Computed values

compound & symmetry & case & method & remark & result & expt. \\
\hline
monoclinic Ta$_2$W$_6$Cr$_3$ & C2/m & - & r2SCAN & - & calculated density 16.14 g/cm³; mean NN distance 2.652 angstrom; a-axis length 28.11 angstrom; b-axis length 4.363 angstrom; lattice constant c 2.727 angstrom; lattice angle β of the conventional cell 94.07 degrees & - \\
triclinic MnMg$_2$TeO$_6$ & P1 & magnetic ordering: UUD & PBEsol & - & total magnetic moment per atom 0.17 μB per atom & - \\
rhombohedral AlAuSe$_2$ & R3m & - & r2SCAN+D3(BJ) & doubtful: it includes the strain energy of another functional's geometry & E$_{form}$ -0.39 eV/atom & - \\
Cu4I3Cl & P-43m & -1.5% biaxial strain in the (001) plane, other dimensions held & B3PW91 & doubtful: differences from other cells or methods may come from unequal k-meshes, smearings or other settings & theoretical minimum direct energy gap 2.581 eV & - \\
trigonal ordered Na$_{0.5}$K$_{2.5}$P & P3m1 & - & r2SCAN & - & V/N 33.4 Å³ per atom & - \\
tetragonal Ni$_{12}$Fe$_3$Mn & P4/mmm & under uniaxial strain of -0.5% in the [110] direction & HSE06 & - & total magnetic moment per atom 1.47 μB per atom & - \\
tetragonal AlIn$_4$P$_3$Sb$_2$ & I$\bar{4}$m2 & - & vdW-DF2 & - & Hill-averaged shear modulus G$_H$ 23.26 GPa; VRH Young's modulus 58.54 GPa; stiffness matrix element C11 74.88 GPa; stiffness matrix element C12 17.36 GPa; stiffness matrix element C13 29.69 GPa; stiffness matrix element C33 60.42 GPa & - \\
rhombohedral zirconium diselenide & R$\bar{3}$m & - & HSE06+D3 & - & stiffness matrix element C33 20.59 GPa; stiffness matrix element C44 1.43 GPa; Voigt-Reuss-Hill Poisson ratio ν$_{VRH}$ 0.277 & - \\
orthorhombic Ni$_8$Gd$_2$SiGe & Immm & - & HSE06 & - & total magnetic moment per atom 1.06 μB per atom & - \\
tetragonal W$_3$VHf$_2$ & P4/mmm & with the lattice vectors of Ta$_2$VW$_3$ & rVV10 & - & DOS within ~0.2 eV of E$_F$ 1.250 states/eV per atom & - \\
cubic CoLiCs$_2$C$_6$N$_6$ & Fm$\bar{3}$m & - & PBEsol & doubtful & average electron effective mass 5.47 mₑ & - \\
orthorhombic AlMn$_3$Ta$_2$ & Cmmm & - & r2SCAN & doubtful: the run may have ended in a false, metastable or unconverged electronic or spin state & DOS within ~0.2 eV of E$_F$ 0.657 states/eV per atom; degree of spin polarisation around E$_F$ 22.85 %; largest local magnetic moment (spin contribution) 2.440 μB & - \\
hexagonal Co$_3$W & P$\bar{6}$m2 & - & rVV10 & - & V/N 12.6 Å³ per atom & Co3W (P63/mmc): volume = 11.69 Å³/atom (diffraction) \\
tetragonal Al$_3$RuNi & I4mm & - & HSE12s+SOC & - & DOS within ~0.4 eV of E$_F$ 0.221 states/eV per atom & - \\
orthorhombic BiNS$_2$F$_6$ & Cmmm & - & HSE06+D3 & - & V/N 18.5 Å³ per atom & - \\
rhombohedral TlOsI$_6$ & R$\bar{3}$m & - & PBEsol & - & DOS within ~0.4 eV of E$_F$ 0.674 states/eV per atom; largest local magnetic moment (spin contribution) 0.737 μB & - \\
triclinic Mn$_2$Cd$_2$SSe$_3$ & P1 & uniaxial ε_[001] = +2.4%, ε$_⊥$ = 0 & HSE06 & - & average electron effective mass 0.19 mₑ & - \\
RhSn2 & Pnma & +3.6% shear strain between [001] and [100] & r2SCAN & - & DOS within ~0.4 eV of E$_F$ 0.444 states/eV per atom; E$_{strain}$ 3.582 meV per atom; σ$_{shear}$ 1.502 GPa & - \\
spinel Cr$_2$CuTe$_4$ & - & noncollinear tetrahedral spin configuration & HSE06 & - & theoretical energy band gap 0.00 eV & - \\
La2Hf2SiO9 & C2/m & - & GW (G0W0 from r2SCAN) & - & theoretical minimum direct energy gap 6.674 eV & - \\
chalcopyrite magnesium germanium arsenide & - & external pressure of 2 GPa & r2SCAN & - & V/N 23.9 Å³ per atom & - \\
tetragonal InPt$_2$Y$_2$ & P4/mbm & - & SevenNet-0 (machine-learned potential) & - & bulk modulus K 98 GPa & - \\
trigonal CdGeTeO$_6$ & P$\bar{3}$1c & - & MACE-MPA-0 (machine-learned potential) & - & transverse elastic wave velocity in the polycrystal 2.911 km/s; elastic Debye temperature θ$_D$ 417.8 K & - \\
Hg3Zn3Se4Te2 & P3m1 & - & PBEsol & - & a-axis length 4.256 angstrom; lattice constant c 20.97 angstrom; calculated density 6.913 g/cm³; mean NN distance 2.554 angstrom & - \\
HfZrTiN3 & P21/m & - & LDA & doubtful: it includes the strain energy of another functional's geometry & E − E(P2/m ordering) -4.570 meV per atom & - \\
monoclinic Zn$_4$CuAu & C2/m & - & r2SCAN & - & V/N 14.0 Å³ per atom & - \\
triclinic GaIn$_2$Zn$_2$Ge & P1 & - & PBEsol & - & V/N 19.5 Å³ per atom & - \\
TaMoReSe6 & Cm & - & vdW-DF-C09 & doubtful: it includes the strain energy of another functional's geometry & E$_{form}$ -0.63 eV/atom & - \\
tetragonal scheelite lutetium niobate & - & - & r2SCAN+D3(BJ) & doubtful & average electron effective mass 2.32 mₑ & - \\
HfTe & P4/nmm & +1.2% biaxial strain in the (001) plane & rVV10 & - & V/N 26.3 Å³ per atom & - \\
cubic Cd$_3$Tm & Pm$\bar{3}$m & - & rMS-RPBEl & - & total magnetic moment per atom 0.34 μB per atom & - \\
orthorhombic CClN & Imm2 & - & LDA & - & V/N 19.3 Å³ per atom & CClN (Pmmn): volume = 21.63 Å³/atom (diffraction) \\